Simulation summary

Q: What does r2SCAN+rVV10 give for Li5Pd6In5 in R-3m?
A: The ΔHf is -0.57 eV atom⁻¹.

Task: estimate the r2SCAN result for LiIr₂Al in Fm3̄m, #225.
Answer: ΔHf -0.59 eV atom⁻¹

Q: What does r2SCAN give for Lu₄B₃C₄ in C2/m, #12?
A: The ΔHf is -0.65 eV atom⁻¹.

Q: What does r2SCAN+rVV10 give for Na₅LaSe₄ in I4̄2d, #122?
A: The ΔHf is -1.38 eV atom⁻¹.

Q: What does r2SCAN give for Cu3TeS3Br in R3m?
A: The ΔHf is -0.23 eV atom⁻¹.

Task: estimate the r2SCAN result for CsAu(SeO4)2 in C2/m.
Answer: ΔHf -0.80 eV atom⁻¹

Q: What does r2SCAN give for Na₂Ti₂Sb₂O in I4/mmm, #139?
A: The ΔHf is -1.26 eV atom⁻¹.

Task: estimate the r2SCAN+rVV10 result for Cu2ZnS2 in I-42d.
Answer: ΔHf -0.39 eV atom⁻¹

Q: What does r2SCAN give for BaSnF4 in P21/c?
A: The ΔHf is -3.29 eV atom⁻¹.

Q: What does PBE give for Na₄(N₃)I₃ in R3̄m, #166?
A: The ΔHf is -0.77 eV atom⁻¹.

Q: What does r2SCANh give for LiHf₂ReO₈ in P2/c, #13?
A: The ΔHf is -2.70 eV atom⁻¹.

Q: What does r2SCAN+U give for CaCo₄O₅ in Cmc2₁, #36?
A: The ΔHf is -1.59 eV atom⁻¹.

Q: What does PBE+U give for Mn₂GeRuO₆ in R3, #146?
A: The ΔHf is -1.79 eV atom⁻¹.

Q: What does r2SCAN give for Pr₃MnBi₅ in P6₃/mcm, #193?
A: The ΔHf is -0.73 eV atom⁻¹.

Task: estimate the r2SCAN+U result for BaMn₃O₄ in I4̄2m, #121.
Answer: ΔHf -2.13 eV atom⁻¹

Task: estimate the r2SCAN result for HgTa₃S₆ in P6̄2m, #189 (non-spin-polarized).
Answer: ΔHf -1.06 eV atom⁻¹

Q: What does r2SCAN give for RbCa₂Tl in Fm3̄m, #225?
A: The ΔHf is -0.10 eV atom⁻¹.

Q: What does r2SCAN give for LaBe₂H₇ in P4₁2₁2, #92?
A: The ΔHf is -0.22 eV atom⁻¹.

Q: What does r2SCAN+U give for Cs2NiO3 in Cmcm?
A: The ΔHf is -1.14 eV atom⁻¹.

Task: estimate the PBE result for NaHF₂ (sodium hydrogen difluoride) in I4/m, #87.
Answer: ΔHf -2.21 eV atom⁻¹
Measurements on NaHF2 (R-3m) find a formation enthalpy of -920.5 kJ/mol (298.15 K, evaluated thermochemical table).

Task: estimate the r2SCAN result for AcPt2Tl in P63/mmc.
Answer: ΔHf -0.77 eV atom⁻¹

Q: What does r2SCAN+U give for CrF₄ (chromium tetrafluoride) in I4₁md, #109?
A: The ΔHf is -2.60 eV atom⁻¹.
As measured, CrF4 (phase not stated) has a formation enthalpy of -298 kcal/mol (298 K).

Q: What does r2SCAN give for TlRu(SO₄)₂ in C2/m, #12?
A: The ΔHf is -1.29 eV atom⁻¹.

Q: What does r2SCAN give for ScZrCo₂ in Fm3̄m, #225?
A: The ΔHf is -0.34 eV atom⁻¹.